First-principles data

[PET-MAD-S 1.6 (machine-learned potential)] zinc telluride in P6₄22: volume = 26 Å³/atom [measured: ZnTe (F-43m): volume = 28.22 Å³/atom (diffraction)]
[GFN1-xTB (tight binding)] zinc-blende titanium carbide in F4̄3m: volume = 12 Å³/atom [measured: TiC (Fm-3m): volume = 10.13 Å³/atom (diffraction)]